First-principles data

compound	symmetry	system	theory	remark	result	observed
ZrV3	Fm-3m, #225	on the lattice of TiV3	r²SCAN	-	average nearest-neighbor distance 2.637 angstrom; Zr-site bond length averaged over the 8 nearest neighbours 2.637 angstrom	-
CsErS2	R-3m, #166	-2.4% biaxial strain in the (0001) plane	PET-OMat-S (machine-learned potential)	-	elastic strain energy 9.769 meV/atom; half-trace of the in-plane stress tensor (compression negative) -2.361 GPa	-
C4F12P2	P-1, #2	-	MS0	doubtful: it includes the strain energy of another functional's geometry	E_form -1.30 eV atom⁻¹	-
Pb3Se2Te	C2/c, #15	-	r²SCAN	without LO-TO splitting	ω_max(Γ) 131 cm^-1	-
VPbO2	R-3m, #166	+3% uniaxial strain along [1-100]	GGA-PBEsol	-	lattice parameter a 3.145 angstrom; c-axis length 20.56 angstrom; ρ_calc 8.434 g/cm³; average nearest-neighbor distance 2.130 angstrom; minimum first-shell distance around O 2.013 angstrom; longest O–neighbour distance in the first coordination sphere 2.055 angstrom	-
SiC	P42/mnm, #136	-1.6% biaxial strain in the (001) plane	SCAN	-	cell volume per atom 10.4 Å3/atom	unstrained SiC (R3m): volume = 10.33 Å³/atom (diffraction)
Ba2SrSb2	P-3m1, #164	-	GGA-PBEsol	-	bulk modulus B_0 29 GPa	-
Y2ZnNi3	R-3m, #166	-	HISS+SOC	without LO-TO splitting	ω_max(Γ) 260 cm^-1	-
VFe2ZnN	P4/mmm, #123	-	r²SCAN	not the ground state	magnetization M 1.15 μB per atom	-
BaPtF6	R-3m, #166	-	AM05	-	E_form -2.36 eV atom⁻¹	-
Sc4SbGaN2	P-6m2, #187	-	HSE	-	electronic density of states near the Fermi level (within about 0.2 eV) 0.373 states/eV per atom	-
NbWSSe3	P3m1, #156	-	r2SCAN+D3(BJ)	-	lowest ω_opt(Γ) (< 0 if imaginary) 22.63 cm^-1	-
ordered PbGe0.5Si0.5O4	C2/m, #12	-	GGA-PBEsol	-	cell volume per atom 11.2 Å3/atom	-
Sc3Zn2Ga	P-3m1, #164	-0.8% biaxial strain in the (0001) plane	r²SCAN	-	out-of-plane strain normal to (0001) 0.284 %	-
Zn4S3Se	P-4m2	-	HSE	without LO-TO splitting	ω_max(Γ) 329 cm^-1	-
Zr2N2O	I4/mmm, #139	-	r²SCAN	-	calculated min. direct gap 2.383 eV	-
Sc3InYN5	R3m	-	GGA-PBEsol	doubtful	total (electronic + ionic) dielectric constant 54.3	-
LiAg3O2	Amm2, #38	-	HISS	-	cell volume per atom 14.0 Å3/atom	LiAg3O2 (Ibam): volume = 14.10 Å³/atom (diffraction)
BaMg2Bi2O8	R-3	-	GGA-PBEsol	doubtful	hole effective mass (harmonic mean over directions) 1.119 m₀	-
LaZn4In	Cmmm, #65	-	PET-OMAD-S (machine-learned potential)	-	Voigt–Reuss–Hill shear modulus 35.51 GPa; Hill-averaged Young's modulus 91.57 GPa; ν_VRH 0.289; speed of sound (longitudinal, polycrystalline) 3.981 km/s; polycrystalline shear wave velocity 2.168 km/s; Debye temperature from elastic constants 270.4 K	-
WRuCoPd	Pmmm, #47	-	r²SCAN	-	ρ_calc 13.71 g/cm³; average nearest-neighbor distance 2.631 angstrom; lattice parameter a 3.695 angstrom; lattice constant b 3.747 angstrom; c-axis length 3.938 angstrom; Pd-site bond length averaged over the 12 nearest neighbours 2.683 angstrom	-
ordered In0.75Al0.25Sb0.25As0.75	Pmm2, #25	at 2 GPa	CAM-B3LYP	-	calculated energy gap 2.89 eV	-
Zr5Mo	Cmmm, #65	-	GGA-PBEsol	without LO-TO splitting	ω_max(Γ) 192 cm^-1	-
ordered SrSe0.8Te0.2	I4/m, #87	-	HSE	-	calculated energy gap 2.92 eV	-
Ag2Al2SSe3	C2	-	PET-OMAD-S (machine-learned potential)	-	E_form -0.61 eV atom⁻¹	-
BaPtZnIn	R3m, #160	+0.75% uniaxial strain along [0001]	PET-OMAD-S (machine-learned potential)	without LO-TO splitting	ω_max(Γ) 184 cm^-1	-
K2HfRuO6	Fm-3m, #225	on the lattice of K2NbRuO6	GGA-PBEsol	-	total EPC strength λ 0.126; conduction-electron mean free path at room temperature 14.37 nm	-
CsRbLiRhBr6	P3m1, #156	+1.5% biaxial strain in the (11-20) plane	r²SCAN	-	lowest ω_opt(Γ) (< 0 if imaginary) 34.50 cm^-1; ε_∞ (isotropic average) 3.355; n_avg (long-wavelength limit, mean over directions) 1.832	-
LaAlO3	Imma	-	r²SCAN	-	ρ_calc 6.513 g/cm³; average nearest-neighbor distance 2.021 angstrom; lattice parameter a 5.360 angstrom; lattice constant b 7.572 angstrom; c-axis length 5.375 angstrom; average bond length from Al to its 6 closest atoms 1.903 angstrom	LaAlO3 (pseudocubic perovskite, R-3c): density = 6.51 g/cm³ (single crystal, 298 K)
InGaAlN3	P63mc, #186	-	GGA-PBEsol	-	c13 95.58 GPa; c33 344.5 GPa; c44 67.93 GPa; ν_VRH 0.288; Vickers hardness H_V from an empirical formula 12.55 GPa; speed of sound (longitudinal, polycrystalline) 7.020 km/s	-
ordered InSe0.5S0.5	Cm, #8	+2% uniaxial strain along [010], other dimensions held	DD-r2SCANH	-	calculated min. direct gap 2.165 eV	-
Ru2Al3	I4/mmm, #139	-2% uniaxial strain along [100]	r²SCAN	-	c-axis length 14.35 angstrom; ρ_calc 7.015 g/cm³; average nearest-neighbor distance 2.530 angstrom; minimum first-shell distance around Al 2.503 angstrom; longest Al–neighbour distance in the first coordination sphere 3.096 angstrom; average Poisson strain 0.574 %	-